DFT results

| Compound | Space group | Case | Functional | Remark | Result | measured |
|---|---|---|---|---|---|---|
| Sn2CGe | P3m1 | - | PET-OMat-S (machine-learned potential) | - | formation energy from the elements 0.63 eV/atom | - |
| TiNiCuLi | P4mm | - | DFT-PBE | - | mean Fermi velocity ⟨v_F⟩ 3.245 10⁵ m/s | - |
| BaAuInAs2 | P3m1 | -1.5% [0001] uniaxial strain | DFT-PBEsol | - | elastic strain energy 1.286 meV per atom; uniaxial normal stress (compression negative) -0.912 GPa | - |
| 2H-vanadium disulfide | P6_3/mmc | cell parameters taken from TaS2 | DFT (LDA) | - | density of states within about 0.2 eV of the Fermi energy 0.819 states/eV per atom; near-E_F spin polarization -41.11 %; highest spin moment of any atom 0.529 μB | - |
| Cd3B2Pb3C2 | P-6m2 | at p = 16 GPa | DFT-PBE | - | volumetric strain -15.23 % | - |
| VZrS2Te2 | P-6m2 | - | DFT (LDA) | doubtful | formation energy from the elements -0.79 eV/atom | - |
| PbSi2C2Sn | P3m1 | -1.5% equibiaxial strain in (0001) | rev-vdW-DF2 | - | a-axis length 3.108 Å; c 11.76 Å; density ρ 6.857 g cm⁻³; ⟨d_NN⟩ 2.105 Å; shortest Pb–X distance (X in the first shell) 2.812 Å; maximum distance from Pb to its first-shell neighbors 3.108 Å | - |
| LaCuSTe | P2_1/c | - | DFT-PBEsol | - | mean atomic volume 22.6 Å3/atom | volume = 23.46 Å³/atom (153 K, diffraction) |
| Ge5Si9 | R3m | -1.5% [0001] uniaxial strain | DFT-PBE | - | m_h* (harmonic average over directions) 0.171 mₑ; elastic strain energy 2.519 meV per atom; uniaxial normal stress (compression negative) -2.461 GPa | - |
| LiSb | P4/mmm | - | DFT (LDA) | - | density of states within about 0.2 eV of the Fermi energy 0.286 states/eV per atom; mean Fermi velocity ⟨v_F⟩ 13.40 10⁵ m/s | - |
| NbW3O8 | Cmmm | uniaxial ε_[001] = +4.5%, ε_⊥ = 0 | DFT-PBEsol | doubtful: the cells may differ in a second way, such as a distortion that only some of them made, so their differences needn't come from the stated change | ⟨d_NN⟩ 2.010 Å; shortest O–X distance (X in the first shell) 1.973 Å; maximum distance from O to its first-shell neighbors 2.122 Å | - |
| Ru2Ge3 | P-3m1 | - | DFT-PBE | - | density of states within about 0.2 eV of the Fermi energy 0.531 states/eV per atom; direction-averaged ω_p 4.201 eV; ab-plane unscreened plasma frequency 4.818 eV; ħω_p,c 2.556 eV; direction-averaged ρλ 13.69 10⁻¹⁶ Ω m²; in-plane ρλ product 10.65 10⁻¹⁶ Ω m² | - |
| CsAgF3 | I4/mcm | +2.4% equibiaxial strain in (001) | DFT-PBEsol | - | mean atomic volume 17.7 Å3/atom | unstrained CsAgF3 (I4/mcm): volume = 17.94 Å³/atom (diffraction) |
| Ti7NiSi8 | Cm | -4.5% equibiaxial strain in (001) | SevenNet-l3i5 (machine-learned potential) | - | mean atomic volume 14.3 Å3/atom | - |
| Tl2Ga2SeTe3 | Fmm2 | +1% biaxial strain in the (100) plane | DFT-PBEsol | - | a-axis length 6.629 Å; length of lattice vector b 11.72 Å; c 11.88 Å; density ρ 7.268 g cm⁻³; ⟨d_NN⟩ 2.745 Å; shortest Se–X distance (X in the first shell) 2.455 Å | - |
| NbWRh3Co3 | P-4m2 | - | SevenNet-0 (machine-learned potential) | without LO-TO splitting | highest Γ-point phonon frequency 194 cm-1 | - |
| ordered TaW0.5Mo1.5 | Amm2 | shear strain of +2.25% between the [001] and [100] directions | SevenNet-l3i5 (machine-learned potential) | - | elastic strain energy 1.403 meV per atom; shear stress σ_s 1.199 GPa | - |
| InGaNAs | Pm | +0.5% biaxial strain in the (001) plane | DFT-PBE | - | a-axis length 6.628 Å; length of lattice vector b 3.780 Å; c 12.79 Å; density ρ 5.760 g cm⁻³; ⟨d_NN⟩ 2.190 Å; shortest In–X distance (X in the first shell) 2.184 Å | - |
| InAu2N | P4/mmm | - | DFT-PBEsol | - | density ρ 9.764 g cm⁻³; ⟨d_NN⟩ 2.201 Å; a-axis length 4.142 Å; c 5.181 Å; average In-site bond length (2 nearest neighbors) 2.591 Å | - |
| NbWCO | P3m1 | - | DFT-r2SCAN | - | density of states within about 0.2 eV of the Fermi energy 0.811 states/eV per atom; mean Fermi velocity ⟨v_F⟩ 2.029 10⁵ m/s | - |
| cobalt(II) orthosilicate | Fd-3m | under biaxial strain of +3% in the (001) plane, other dimensions fixed | DFT (LDA) | - | near-E_F spin polarization -99.86 %; highest spin moment of any atom 2.607 μB | unstrained Co2SiO4 (Pnma): ordered moment = 3.87 μB (single crystal, for Co, Co1 site (4a), neutron diffraction) |
| ordered Ta1.5Nb0.5O5 | Pm | at p = 5 GPa | DFT-PBEsol | - | m_h* (harmonic average over directions) 2.008 mₑ | - |
| Ga4B3P7 | Cm | - | DFT-PBE | doubtful | m_h* (harmonic average over directions) 0.265 mₑ | - |
| PdMn | P4/mmm | cell parameters taken from NiMn | r2SCAN+rVV10 | doubtful | mean Fermi velocity ⟨v_F⟩ 5.765 10⁵ m/s | - |
| Cs4LiAgV2O8 | Cm | +1.5% [100] uniaxial strain | MACE-MPA-0 (machine-learned potential) | - | mean atomic volume 21.3 Å3/atom | - |
| MgCd5S6 | P31m | uniaxial ε_[0001] = +3%, ε_⊥ = 0 | DFT-PBEsol | - | m_h* (harmonic average over directions) 0.392 mₑ; elastic strain energy 5.769 meV per atom; uniaxial normal stress (compression negative) 2.773 GPa | - |
| C15 MgZn2 | Fd-3m | initial space group R32 | MACE-MPA-0 (machine-learned potential) | - | formation energy from the elements -0.12 eV/atom | MgZn2 (P63/mmc): formation enthalpy = -32.7 kJ/mol (298 K, tin solution calorimetry) |
| ordered Sn0.7Si0.3 | Imm2 | -1% equibiaxial strain in (001) | PET-OMAD-S (machine-learned potential) | - | mean atomic volume 23.7 Å3/atom | - |
| ZrNbMn | Imma | - | DFT-PBE | - | formation energy from the elements -0.10 eV/atom | - |
| AlIn3As4 | P-43m | +1.5% shear strain between [110] and [001] | DFT-PBE | - | ⟨d_NN⟩ 2.564 Å; shortest Al–X distance (X in the first shell) 2.503 Å; maximum distance from Al to its first-shell neighbors 2.518 Å | - |
| GeBi3SbS7 | P3m1 | - | rVV10 | - | formation energy from the elements -0.45 eV/atom | - |
| ordered In0.75Al0.25P | P-4m2 | - | DFT-PBEsol | - | a-axis length 4.078 Å; c 11.53 Å; density ρ 4.289 g cm⁻³; ⟨d_NN⟩ 2.480 Å | - |